{"formula": "Au1 Ba2 Si1", "sg": "R3m, No. 160", "xc": "DFT-PBEsol", "volume [Å³ per atom]": 37.2}
{"formula": "Zr4CdGa", "sg": "I422", "case": "-1% uniaxial strain along [110]", "xc": "DFT-r2SCAN", "density of states within about 0.2 eV of the Fermi level [states/eV per atom]": 1.104, "energy relative to the unstrained cell [meV/atom]": 0.697, "uniaxial stress, positive in tension [GPa]": -0.745}
{"formula": "Be2STe", "sg": "I-42d", "case": "+3.6% biaxial strain in the (001) plane, other dimensions held", "xc": "DFT-PBEsol", "lowest optical phonon at the zone centre (negative if imaginary) [cm⁻¹]": 118.4, "mean electronic relative permittivity": 6.657, "long-wavelength refractive index (mean over directions)": 2.580, "birefringence (extraordinary less ordinary index)": -0.023}
{"formula": "wurtzite MgTe", "sg": "P63mc", "case": "-2% uniaxial strain along [11-20]", "xc": "DFT-PBEsol", "remark": "without LO-TO splitting", "highest zone-center phonon [cm⁻¹]": 264}
{"formula": "Al2 B6 Mg1", "sg": "P6/mmm, No. 191", "xc": "PET-OMat-S (machine-learned potential)", "elastic constant C44 [GPa]": 44.33, "Poisson's ratio (Hill average)": 0.234}
{"formula": "As2 S6 Ti1", "sg": "R3, No. 146", "case": "-1.5% biaxial strain in the (0001) plane", "xc": "HSE06+D3", "strain normal to the (0001) plane [%]": 0.187}
{"formula": "Mg3 Se1 Te3 Zn1", "sg": "Cm, No. 8", "case": "-0.75% biaxial strain in the (100) plane", "xc": "DFT-r2SCAN", "calculated smallest direct gap [eV]": 2.204}
{"formula": "Ag2 Si1 Te4 Zn1", "sg": "I-4, No. 82", "xc": "PET-OMat-S (machine-learned potential)", "volume [Å³ per atom]": 30.7}
{"formula": "SnTiO3", "sg": "P21/m", "case": "+1.2% biaxial strain in the (010) plane", "xc": "LDA+U", "calculated smallest direct gap [eV]": 2.349}
{"formula": "Ag2SiS3", "sg": "Cc", "xc": "DFT-PBEsol", "lowest optical phonon at the zone centre (negative if imaginary) [cm⁻¹]": 26.96}
{"formula": "ordered Sn0.875Ge0.125", "sg": "Cm, No. 8", "case": "at 2 GPa", "xc": "DFT-r2SCAN", "density of states within about 0.2 eV of the Fermi level [states/eV per atom]": 0.045}
{"formula": "Cu1 Hf1 Rh1 Si2", "sg": "I-4m2, No. 119", "xc": "DFT-r2SCAN", "phonon-limited resistivity at 300 K [μΩ cm]": 29.4}
{"formula": "Co2 Hf1 Zn1 Zr1", "sg": "C2, No. 5", "xc": "LAK", "calculated band gap [eV]": 0.00}
{"formula": "Al2 K1 Rb1 S4", "sg": "Pm, No. 6", "xc": "DFT-r2SCAN", "formation energy [eV per atom]": -1.50}
{"formula": "Hf1 O3 Zn1", "sg": "R3c, No. 161", "xc": "DFT-r2SCAN", "density [g/cm³]": 8.398, "mean distance to the nearest neighbour [Å]": 2.002, "lattice constant a [Å]": 5.283, "lattice constant c [Å]": 14.33, "mean distance from the Hf site to its 6 nearest neighbours [Å]": 2.091}
{"formula": "B-type yttrium oxide", "experiment": "Y2O3 (Ia-3): volume = 14.91 Å³/atom (diffraction)", "xc": "SevenNet-0+D3(BJ) (machine-learned potential)", "volume [Å³ per atom]": 13.9}
{"formula": "open-framework silicon (Si24)", "case": "+0.5% biaxial strain in the (010) plane", "xc": "DFT-PBEsol", "lowest optical phonon at the zone centre (negative if imaginary) [cm⁻¹]": 56.11}
{"formula": "Cu1 Pd2 Sc1", "sg": "I4/mmm, No. 139", "xc": "DFT-r2SCAN", "resistivity times mean free path, ρλ (along c) [10⁻¹⁶ Ω m²]": 9.600}
{"formula": "ordered VI1.25Br0.75", "sg": "Cm, No. 8", "xc": "r2SCAN+D3(BJ)", "remark": "not the ground state", "density [g/cm³]": 4.958, "mean distance to the nearest neighbour [Å]": 2.731, "lattice constant a [Å]": 13.74, "lattice constant b [Å]": 7.968, "lattice constant c [Å]": 6.597, "β of the conventional cell [°]": 91.80}
{"formula": "calcium metavanadate (CaV2O6)", "sg": "C2/m, No. 12", "xc": "HSE06+BSE", "binding energy of the lowest direct exciton [eV]": 1.824, "energy of the lowest bright exciton [eV]": 2.691, "refractive index at 589 nm with excitons": 2.121}
{"formula": "NbTiRuC", "sg": "P-6m2", "xc": "optB88-vdW", "density of states within about 0.2 eV of the Fermi level [states/eV per atom]": 0.630}
{"formula": "Ca3 Fe2 O9 Pb1", "sg": "P-3m1, No. 164", "case": "on the lattice of Ba3Fe2PbO9", "xc": "DFT-HSE06", "density of states within about 0.4 eV of the Fermi level [states/eV per atom]": 0.078, "spin polarisation near the Fermi level [%]": 92.14, "largest spin moment on one atom [μB]": 3.683}
{"formula": "Hg1 Si1 Sr1", "sg": "P63/mmc, No. 194", "case": "+2.4% uniaxial strain along [0001]", "xc": "DFT-PBEsol", "lowest optical phonon at the zone centre (negative if imaginary) [cm⁻¹]": 45.87}
{"formula": "Ag2 Cu1 Pt5", "sg": "I4/mmm, No. 139", "xc": "EAM (force field)", "shear modulus (Hill average) [GPa]": 69.87, "Young's modulus (Hill average) [GPa]": 191.3, "elastic constant C11 [GPa]": 350.9, "elastic constant C12 [GPa]": 165.2, "elastic constant C13 [GPa]": 213.7, "elastic constant C33 [GPa]": 301.6}